LDA run on tetragonal CsPbBr3, -3% uniaxial deformation along [001] finished: harmonic mean of the directional hole effective masses = 0.198 mₑ; vs experiment: unstrained CsPbBr3 (Pnma): hole mass = 0.26 m_e (angle-resolved photoelectron spectroscopy)